[HSE06] L12-ordered CrPt₃: volume per atom = 14.8 Å³ per atom [experiment: volume 14.52 Å³/atom (diffraction)]
[r2SCAN] trigonal Be1 Cd2 Mg3 Se6 (space group P3m1): effective mass of electrons = 0.20 mₑ